DFT results

According to HSE06, Au1 Ca2 Mg1 N1 [P4/mmm] has a min. optical phonon freq. at Γ (imag. as negative) of 58.57 cm⁻¹. According to optB88-vdW, As1 Ta1 [Fm-3m] has a B<sub>0</sub> of 151 GPa. At the r2SCAN level, F4 Mn1 Zn1 [P2<sub>1</sub>2<sub>1</sub>2] shows a mean atomic volume of 12.1 Å³ per atom. At the HSE06+D3 level, C<sub>4</sub>H<sub>8</sub>N<sub>2</sub>S<sub>2</sub> [C2/c] (at 4 GPa) shows an a-axis lattice constant of 11.47 Å, a length of lattice vector b of 4.538 Å, a c of 9.991 Å, a density of 1.922 g/cm³, an average distance from each atom to its closest neighbor of 1.217 Å and a minimum first-shell distance around S of 1.791 Å. At the LDA+U level, SrMg2NiF8 [P2/m] (spins up-up-down) shows a total magnetic moment per atom of 0.06 μ_B/atom. According to HSE06, ordered Cd<sub>0.375</sub>Zn<sub>0.625</sub>S<sub>0.75</sub>Te<sub>0.25</sub> [P3m1] (biaxially strained by +0.8% in the (0001) plane) has an a-axis lattice constant of 4.120 Å, a c of 26.61 Å, a density of 4.718 g/cm³, an average distance from each atom to its closest neighbor of 2.438 Å, a minimum first-shell distance around Te of 2.593 Å and a distance from tellurium to the furthest atom in its first coordination sphere of 2.819 Å. At the MACE-MPA-0 (machine-learned potential) level, Ir3CuAl3 [R3m] (-1.2% biaxial strain in the (10-10) plane) shows a mean atomic volume of 14.1 Å³ per atom. According to r2SCAN, Sn1 Ti2 [P6<sub>3</sub>/mmc] has an elastic constant C<sub>44</sub> of 56.97 GPa, a Poisson's ratio (Hill) of 0.269, an isotropic aggregate V<sub>P</sub> of 5.699 km/s, an aggregate shear-wave velocity V<sub>S</sub> of 3.203 km/s and a Debye temperature from elastic constants of 403.8 K. At the r2SCAN level, Hf2 O7 Ti2 [C2/m] shows a maximum local spin moment of 0.899 μ_B and a median energy of optical excitations of 7.627 eV. At the MACE-MPA-0 (machine-learned potential) level, Rb2Li2ZrS4 [C222] (C222 order with 50% unlike pairs) shows a ΔE relative to the C222 ordered structure (100% unlike pairs) of -6.653 meV/atom. At the SevenNet-l3i5 (machine-learned potential) level, Ni2 Rh3 [R-3m] shows a min. optical phonon freq. at Γ (imag. as negative) of 64.40 cm⁻¹. According to HSE06, O6 Pb1 Sn1 Ti2 [Fm-3m] (at 2 GPa) has a mean atomic volume of 11.9 Å³ per atom. At the Stillinger-Weber (force field) level, Cd2 Se3 Te3 Zn4 [P3m1] shows a polycrystalline shear modulus in the Voigt-Reuss-Hill approximation of 25.36 GPa, an E<sub>Hill</sub> of 66.51 GPa, an elastic constant C<sub>11</sub> of 97.31 GPa, an elastic constant C<sub>12</sub> of 43.55 GPa, an elastic constant C<sub>13</sub> of 38.09 GPa and an elastic constant C<sub>33</sub> of 95.40 GPa. At the PBEsol level, Co1 Fe1 Sn1 [P6<sub>3</sub>/mmc] shows a calculated bandgap energy of 0.00 eV. At the HSE06 level, Pb2 S1 Sn1 Sr1 Te3 [Pm] (uniaxially strained by +2% along [100]) shows an effective mass of electrons of 0.34 m0. At the WC level, KH2PO3S [Cm] shows a mean atomic volume of 14.4 Å³ per atom. Experimentally, KH2PO3S (Cm) has a volume of 14.40 Å³/atom (293 K, diffraction).